Simulation summary

Calculations on CuZn2AlS4 [I-4] with DFT (r2SCAN) yield a volume of 19 Å³/atom.

Calculations on Mg3RhSn [Cmcm] with DFT (r2SCAN) yield a net moment of 0.0 μB/atom.

Calculations on Na4AgCl5 [I4/m] with hybrid DFT (HSE06) yield a calculated least direct gap of 4.99 eV.

Calculations on YBi2O4Cl [P4/mmm] with DFT (r2SCAN) yield a shear modulus of 41 GPa and a Young's modulus of 104 GPa.

Calculations on nickel oxide (NiO) [Fm-3m] with DFT (r2SCAN) yield a shear modulus of 101 GPa and a Young's modulus of 262 GPa. When NiO (Fm-3m) is measured, the shear modulus is 84 GPa (298 K, fully dense) and the Young's modulus is 231.9 GPa (single crystal, 298 K).

With r²SCAN+rVV10, we obtain for Ti10Ge3As3 [P-62m] a density of 6.06 g/cm³, an energy above competing phases of 13 meV/atom, a cohesive energy of 5.30 eV/atom and a states at Fermi level of 0.67 per eV per atom.

Calculations on Ti2VIn(110) [Cmcm] (slab: large) with the study of adsorption in BEEF-vdW (on RPBE's structures) yield a spread of the adsorption energy of H over BEEF-vdW's ensemble of 0.07 eV.

With DFT (r2SCAN), we obtain for the (11-20) surface of Pd6Te [R-3m] a surface energy of 1.2 J/m2.

Calculations on SrPd2Ga5 [Immm] with DFT (r2SCAN) yield an energy of formation of -0.6 eV/atom.

With r²SCAN+rVV10, we obtain for MgCdSeS [P3m1] a density of 4.05 g/cm³, an energy above competing phases of 64 meV/atom and a cohesive energy of 3.38 eV/atom.

With DFT (r2SCAN), we obtain for Lu16O15Se8S(13-1) [Cm] a surface energy of 0.8 J/m2.

With DFT (r2SCAN), we obtain for L21 Ni2TiGa(110) (spin polarisation off) a work function of 4.3 eV.

With DFT (LDA), we obtain for Hf3Ni2Si3 [Cmcm] a net moment of 0.0 μB/atom.

With DFT (r2SCAN), we obtain for Y27AlB53 [P-6m2] (spin polarisation off) an energy of formation of -0.6 eV/atom.

Calculations on Ta3Ge(110) [P4_2/n] with DFT (r2SCAN) (remark: on (110), next to Ta) yield a barrier to splitting adsorbed H2O in r2SCAN of 0.39 eV, an energy of H2O's fragments side by side in r2SCAN of -2.60 eV and a transition-state energy for splitting H2O in r2SCAN of -0.582 eV.

Calculations on the (100) surface of NaPrTe2 [Fd-3m] with r²SCAN+rVV10 (remark: 4f levels left out) yield an ionization energy of 5.1 eV.